La₂CoGe₂ in C2/m / PBEsol / volume: 22.3 A^3/atom
YFBr₂ in Immm / HSE06+D3 / volume: 29.6 A^3/atom
PdGaAl in I4mm / SevenNet-l3i5 (machine-learned potential) / volume: 15.5 A^3/atom
SrSnO₃ in Cmcm / r2SCAN+D3(BJ) / volume: 13.1 A^3/atom [observed: SrSnO3 (Pnma): volume 13.07 Å³/atom (diffraction)]
Ru₄Ir₃RhCo₆ in Pm / PBEsol / volume: 12.5 A^3/atom
La₆PSb₅ in C2/m / PBEsol / volume: 32.4 A^3/atom
Mg₂Au₃Ag₄ in C2/m / r²SCAN / volume: 17.3 A^3/atom
RuPdAl₂ in Cmmm / r²SCAN / volume: 13.7 A^3/atom